Crystal & Symmetry & Case & Method & Remark & Result & measured \\
\hline
wurtzite boron nitride & - & +0.75% (0001) biaxial strain & DFT-LDA & - & harmonic mean of the directional hole effective masses 0.705 mₑ & - \\
Nb1 O6 Pb2 Sb1 & Amm2, No. 38 & - & DFT (PBEsol) & - & E_f -1.71 eV per atom & - \\
Ni4PtGe & P-6m2 & - & DFT (r2SCAN) & - & density 11.53 g cm⁻³; average nearest-neighbor distance ⟨d_NN⟩ 2.401 angstrom; length of lattice vector a 4.087 angstrom; lattice parameter c 5.004 angstrom; average distance from the Ni site to its first coordination shell 2.606 angstrom & - \\
LaScS3 & P3m1 & - & DFT (PBEsol) & doubtful & electron effective mass m* 1.50 mₑ & - \\
Mo1 O6 W1 & Imma, No. 74 & uniaxial [001] strain of +3.6% & PET-OMAD-S (machine-learned potential) & - & atomic volume 14.3 Å^3/atom & - \\
HgZnSSe & R3m & -2.4% uniaxial strain along [0001] & Stillinger-Weber (force field) & without LO-TO splitting & highest-frequency Γ mode without LO–TO splitting 427 cm-1 & - \\
Lu1 O3 Y1 & P3m1, No. 156 & ordered P3m1 structure with 50% unlike-atom pairs & HSEsol & - & calculated bandgap 5.51 eV & - \\
InI (indium monoiodide) & Cmcm, No. 63 & uniaxial [010] strain of -0.8% & r2SCAN+D3(BJ) & - & harmonic mean of the directional hole effective masses 0.268 mₑ & - \\
L10 iron palladium & - & ferromagnetically ordered & DFT (PBEsol) & - & DOS near E_F (about ±0.4 eV) 0.743 states/eV per atom; near-E_F spin polarization -58.63 %; highest spin moment of any atom 2.890 μ_B & FePd (P4/mmm): ordered moment 3.01 μB (for Fe, extrapolated from room temperature to 0 K, by neutron diffraction) \\
Au1 Ni1 O2 & P63/mmc, No. 194 & - & DFT (PBE) & - & DOS near E_F (about ±0.2 eV) 0.490 states/eV per atom; near-E_F spin polarization 74.49 %; highest spin moment of any atom 0.805 μ_B & - \\
B1 Ga1 N2 & P-62m, No. 189 & at 1 GPa & DFT-LDA & - & electron effective mass m* 0.33 mₑ & - \\
K3NiFeO4 & Cmcm & - & DFT (r2SCAN) & - & net spin moment 0.00 Bohr magnetons per atom & - \\